Simulation summary

At the PET-OMAD-S (machine-learned potential) level, C15 MgZn2 (Fd-3m) shows a longitudinal speed of sound in a polycrystal of 4.588 km/s, a transverse speed of sound in a polycrystal of 2.539 km/s and an elastic Debye temperature of 335.1 K.
According to CHGNet 0.3.0 (machine-learned potential), HfCo₂ (Fd3̄m, no. 227) has a longitudinal speed of sound in a polycrystal of 4.191 km/s, a transverse speed of sound in a polycrystal of 1.662 km/s and an elastic Debye temperature of 235.5 K. In the lab, it shows a Debye temperature of 368 K (from elastic constants).
At the GGA-PBEsol level, In₃As₂Sb (P3m1, no. 156) (remark: doubtful: the k-mesh, or the interpolation on it, may be too coarse) shows a longitudinal speed of sound in a polycrystal of 3.726 km/s, a transverse speed of sound in a polycrystal of 1.931 km/s and an elastic Debye temperature of 206.3 K.
According to PET-MAD-S 1.6 (machine-learned potential), FeSi-type RuSi (P213) has a longitudinal speed of sound in a polycrystal of 5.605 km/s, a transverse speed of sound in a polycrystal of 2.926 km/s and an elastic Debye temperature of 413.3 K.
According to r2SCAN meta-GGA, B2 SiCo (remark: doubtful: the cell is unstable against strain in DFT) has a longitudinal speed of sound in a polycrystal of 6.976 km/s, a transverse speed of sound in a polycrystal of 3.563 km/s and an elastic Debye temperature of 541.9 K. Experiment gives SiCo (phase not stated) a Debye temperature of 625 K (from elastic constants, calculated from measured elastic constants).
According to EAM (force field), B2 NiAl (Pm-3m) has a longitudinal speed of sound in a polycrystal of 4.972 km/s, a transverse speed of sound in a polycrystal of 2.133 km/s and an elastic Debye temperature of 302.7 K.
According to GGA-PBEsol, Cs₂SnBr₆ (Fm3̄m, no. 225) (on the lattice of Cs2SnI6) has a longitudinal speed of sound in a polycrystal of 0.950 km/s, a transverse speed of sound in a polycrystal of 0.519 km/s and an elastic Debye temperature of 49.22 K.
At the MACE-MPA-0+D3(BJ) (machine-learned potential) level, RbLiTa2O6 (Fm-3m) shows a longitudinal speed of sound in a polycrystal of 6.936 km/s, a transverse speed of sound in a polycrystal of 4.018 km/s and an elastic Debye temperature of 567.9 K.
At the PET-OMat-S (machine-learned potential) level, Cu shows a longitudinal speed of sound in a polycrystal of 4.844 km/s, a transverse speed of sound in a polycrystal of 2.334 km/s and an elastic Debye temperature of 343.3 K. Experimentally, Cu (Fm-3m) has a longitudinal speed of sound of 4759 m/s, or 4.759 km/s (fcc, bulk waves), a transverse speed of sound of 2.33 km/s (293 K, ultrasonic) and a Debye temperature of 310 K (fcc, X-ray diffraction).
At the r2SCAN+rVV10 level, SnS (P6₃/mmc, no. 194) shows a longitudinal speed of sound in a polycrystal of 4.023 km/s, a transverse speed of sound in a polycrystal of 2.107 km/s and an elastic Debye temperature of 241.8 K. In the lab, SnS (Pnma) shows a longitudinal speed of sound of 3715 m/s (ultrasonic pulse echo), a transverse speed of sound of 1701 m/s (ultrasonic pulse echo) and a Debye temperature of 198 K (from elastic constants, ultrasonic pulse echo).
At the PET-OMat-S (machine-learned potential) level, rock-salt CdTe shows a longitudinal speed of sound in a polycrystal of 3.160 km/s, a transverse speed of sound in a polycrystal of 1.716 km/s and an elastic Debye temperature of 185.8 K. Experimentally, CdTe (F-43m) has a longitudinal speed of sound of 3.08 km/s and a Debye temperature of 158 K (from elastic constants, from measured elastic constants). Experimentally, CdTe (zincblende, F-43m) has a transverse speed of sound of 1.7 km/s (300 K).
According to MACE-MPA-0 (machine-learned potential), Sc3GaN (Pm-3m) has a longitudinal speed of sound in a polycrystal of 7.365 km/s, a transverse speed of sound in a polycrystal of 4.554 km/s and an elastic Debye temperature of 583.6 K.
At the SevenNet-l3i5 (machine-learned potential) level, SrMg (Pm3̄m, no. 221) (on the lattice of SrHg) shows a longitudinal speed of sound in a polycrystal of 3.994 km/s, a transverse speed of sound in a polycrystal of 1.917 km/s and an elastic Debye temperature of 201.0 K.
According to SevenNet-l3i5 (machine-learned potential), cubic Laves phase SrAl₂ has a longitudinal speed of sound in a polycrystal of 4.844 km/s, a transverse speed of sound in a polycrystal of 2.563 km/s and an elastic Debye temperature of 297.0 K.
At the GGA-PBE level, RuGe (Pm3̄m, no. 221) (on the lattice of RuSi) shows a longitudinal speed of sound in a polycrystal of 6.586 km/s, a transverse speed of sound in a polycrystal of 3.226 km/s and an elastic Debye temperature of 463.0 K.
At the PET-OMAD-S (machine-learned potential) level, In₂Ga₂AlSb₅ (C222₁, no. 20) shows a longitudinal speed of sound in a polycrystal of 3.731 km/s, a transverse speed of sound in a polycrystal of 2.075 km/s and an elastic Debye temperature of 219.0 K.
At the PET-OMat-S (machine-learned potential) level, Ru (Fm3̄m, no. 225) shows a longitudinal speed of sound in a polycrystal of 6.502 km/s, a transverse speed of sound in a polycrystal of 3.688 km/s and an elastic Debye temperature of 508.6 K. In experiments on Ru (P63/mmc), the longitudinal speed of sound is 6530 m/s. In experiments on Ru (hcp, P63/mmc), the transverse speed of sound is 3740 m/s. In experiments on Ru (hexagonal, P63/mmc), the Debye temperature is 600 K (approximate).
According to PET-OMat-S (machine-learned potential), InBPAs (Ima2, no. 46) has a longitudinal speed of sound in a polycrystal of 5.302 km/s, a transverse speed of sound in a polycrystal of 2.929 km/s and an elastic Debye temperature of 361.6 K.
According to EAM (force field), Pd₃Fe (Pm3̄m, no. 221) (on the lattice of Ni3Fe) has a longitudinal speed of sound in a polycrystal of 6.706 km/s, a transverse speed of sound in a polycrystal of 2.639 km/s and an elastic Debye temperature of 399.2 K.
According to PET-OMat-S (machine-learned potential), blue gold (AuIn₂) has a longitudinal speed of sound in a polycrystal of 2.875 km/s, a transverse speed of sound in a polycrystal of 1.545 km/s and an elastic Debye temperature of 176.9 K. In experiments on AuIn2 (Fm-3m), the Debye temperature is 187 K (CaF2 type, calorimetric, extrapolated to 0 K).
At the GGA-PBEsol level, Si shows a longitudinal speed of sound in a polycrystal of 8.700 km/s, a transverse speed of sound in a polycrystal of 5.149 km/s and an elastic Debye temperature of 624.8 K. In experiments on Si (Fd-3m), the longitudinal speed of sound is 8.95 km/s (298 K, isotropic average from elastic moduli), the transverse speed of sound is 5.84 km/s (approximate) and the Debye temperature is 625 K (diamond type).
According to SevenNet-l3i5 (machine-learned potential), MoZn3 (Pm-3m) (on the lattice of TiZn3) has a longitudinal speed of sound in a polycrystal of 4.483 km/s, a transverse speed of sound in a polycrystal of 1.932 km/s and an elastic Debye temperature of 262.8 K.
At the SevenNet-0 (machine-learned potential) level, ZrMnCoAl (F4̄3m, no. 216) shows a longitudinal speed of sound in a polycrystal of 5.076 km/s, a transverse speed of sound in a polycrystal of 2.091 km/s and an elastic Debye temperature of 290.1 K.
According to PET-OMAD-S (machine-learned potential), LiGaC (F4̄3m, no. 216) has a longitudinal speed of sound in a polycrystal of 7.631 km/s, a transverse speed of sound in a polycrystal of 4.919 km/s and an elastic Debye temperature of 745.3 K.
According to SevenNet-0 (machine-learned potential), Ca₂TiRuO₆ (Fm3̄m, no. 225) has a longitudinal speed of sound in a polycrystal of 7.596 km/s, a transverse speed of sound in a polycrystal of 3.869 km/s and an elastic Debye temperature of 564.7 K.
According to PET-OMAD-S+D3(BJ) (machine-learned potential), Li2NaAs (Fm-3m) has a longitudinal speed of sound in a polycrystal of 5.179 km/s, a transverse speed of sound in a polycrystal of 3.227 km/s and an elastic Debye temperature of 429.7 K.
According to PET-MAD-S 1.6 (machine-learned potential), OsS₂ (Pa3̄, no. 205) (on the lattice of FeS2) has a longitudinal speed of sound in a polycrystal of 7.234 km/s, a transverse speed of sound in a polycrystal of 4.054 km/s and an elastic Debye temperature of 569.5 K.
According to MACE-MPA-0 (machine-learned potential), LiTaRu₂ (Fm3̄m, no. 225) has a longitudinal speed of sound in a polycrystal of 4.962 km/s, a transverse speed of sound in a polycrystal of 2.678 km/s and an elastic Debye temperature of 366.0 K.
At the PET-OMat-S (machine-learned potential) level, Cu3Au-type PtNi₃ (on the lattice of PtCu3) shows a longitudinal speed of sound in a polycrystal of 4.462 km/s, a transverse speed of sound in a polycrystal of 2.389 km/s and an elastic Debye temperature of 339.2 K.
At the GGA-PBE level, rock-salt InN shows a longitudinal speed of sound in a polycrystal of 5.871 km/s, a transverse speed of sound in a polycrystal of 3.362 km/s and an elastic Debye temperature of 472.6 K. Experiment gives InN (P63mc) a Debye temperature of 660 K (calorimetric, fit over narrow temperature range, heat capacity Debye fit).
At the PET-OMat-S (machine-learned potential) level, InGaAlSb₃ (Cm, no. 8) (Cm order with 57% unlike pairs) shows a longitudinal speed of sound in a polycrystal of 3.840 km/s, a transverse speed of sound in a polycrystal of 2.160 km/s and an elastic Debye temperature of 224.9 K.
At the PET-OMat-S (machine-learned potential) level, SrFeRu2O6 (Fm-3m) shows a longitudinal speed of sound in a polycrystal of 6.072 km/s, a transverse speed of sound in a polycrystal of 2.743 km/s and an elastic Debye temperature of 401.3 K.